According to DFT (PBEsol), Ru5Al3 [Cmmm] (remark: not the ground state) has a calculated energy gap of 0.0 eV.
At the DFT (PBEsol) level, Fe3Ir3Co8 [Cmmm] (uniaxially strained by +3% along [010]) shows a calculated energy gap of 0.0 eV.
According to optB88-vdW, BaPtSi [P213] has a calculated energy gap of 0.0 eV.
At the MS2 level, CsKSF6 [P312] (with the lattice vectors of CsKSeF6) shows a calculated energy gap of 4.2 eV.
At the HSE06 hybrid DFT level, Hf2ZrTiO8 [Pm] (uniaxially strained by +3% along [001]) shows a calculated energy gap of 5.1 eV.
When Bi2Se3 (tetradymite, R-3m) at ambient pressure is measured, the band gap is 0.27 eV (298 K). At the r²SCAN+rVV10 level, Bi2Se3 [C2/m] (pressurized to 1 GPa) shows a calculated energy gap of 0.6 eV.
As measured, unstrained ZnSiP2 (chalcopyrite, I-42d) has a band gap of 2.07 eV (298 K, pseudodirect, possibly indirect). According to r²SCAN50, chalcopyrite ZnSiP2 (biaxial ε∥ = -1.6%, (001) plane) (remark: doubtful: the k-points may have missed a band edge, or a crossing of bands) has a calculated energy gap of 4.3 eV.
At the r2SCAN meta-GGA level, LiScRhPt [F-43m] (with the lattice vectors of MgScRhPt) shows a calculated energy gap of 0.0 eV.
At the r2SCAN meta-GGA level, HfZr2PtAu2Al3 [Amm2] (biaxial ε∥ = -4.5%, (001) plane) shows a calculated energy gap of 0.0 eV.
According to SCAN+rVV10, Sc3UCo6Ge2 [P3m1] (+2% biaxial strain in the (0001) plane) has a calculated energy gap of 0.0 eV.
At the HSEsol level, Ru5Mo3 [P4/mmm] shows a calculated energy gap of 0.0 eV.
According to r2SCAN meta-GGA, Ti4NiAu3 [P4/mmm] has a calculated energy gap of 0.0 eV.
When MgTa2O6 (P42/mnm) is measured, the optical gap is 4.28 eV (at an unstated temperature, from the absorption edge in transmission, on a single crystal). According to DFT (PBEsol), MgTa2O6 [P42/mnm] has a calculated energy gap of 2.9 eV.
As measured, MgZn2O3 (alloy, P63mc) has a band gap of 3.99 eV (film, optical transmission). According to HSE06@PBE, MgZn2O3 [I-4m2] has a calculated energy gap of 3.2 eV.
Experiment gives unstrained Pb3O4 (red lead, P42/mbc) a band gap of 2.25 eV. According to HSE06 hybrid DFT, Pb3O4 [Pbam] (biaxial ε∥ = -1%, (001) plane) has a calculated energy gap of 2.0 eV.
At the r2SCAN meta-GGA level, AgSi2As3 [Cc] shows a calculated energy gap of 0.2 eV.
According to HSE06 hybrid DFT, Ba2LaTaO6 [R-3] (biaxial ε∥ = -0.5%, (11-20) plane) (remark: doubtful: the cells may differ in a second way, such as a distortion that only some of them made, so their differences needn't come from the stated change) has a calculated energy gap of 5.1 eV.
According to MN12-SX, GeSi5C6 [P-4m2] (with the lattice vectors of SnSi5C6) has a calculated energy gap of 2.4 eV.
At the revM06 level, SiBr4 [I-43m] (pressurized to 2 GPa) shows a calculated energy gap of 7.0 eV.
At the DFT-LDA level, trigonal FeGa2S4 (collinear AFM, moments changing sign from one (10-10) plane to the next) shows a calculated energy gap of 0.0 eV.
According to MN12-SX, ScGe2BiTe5 [P3m1] has a calculated energy gap of 1.2 eV.
At the MS1 level, Ba2SrIn3Sn3H3 [R3] shows a calculated energy gap of 0.4 eV.
At the r2SCAN meta-GGA level, Sc2GaSb [Cmcm] (-3.6% [001] uniaxial strain, lateral dimensions fixed) shows a calculated energy gap of 0.0 eV.
According to DFT-LDA, In2PAs [Pm] (+0.5% biaxial strain in the (100) plane) has a calculated energy gap of 0.0 eV.
According to HSE06 hybrid DFT, SnZn4Se5 [I-4m2] has a calculated energy gap of 1.4 eV.
According to HSE06 hybrid DFT, Mg4CdS3Se2 [R3m] has a calculated energy gap of 2.1 eV.
At the DFT-LDA level, RhCo6Pt [P-6m2] shows a calculated energy gap of 0.0 eV.
At the HISS level, La2CrAlO6 [P4/mmm] (remark: not the ground state) shows a calculated energy gap of 4.4 eV.
According to HSE06 hybrid DFT, Pt4Co4Ge [I4/mmm] has a calculated energy gap of 0.0 eV.
At the DFT (PBEsol) level, FrNa2LiCu2P2 [C2/m] shows a calculated energy gap of 0.6 eV.
At the B3PW91 level, Pb2Cd4SSe5 [P3m1] shows a calculated energy gap of 1.8 eV.
At the r²SCAN+rVV10 level, V2Ti4C3N3 [P3m1] shows a calculated energy gap of 0.0 eV.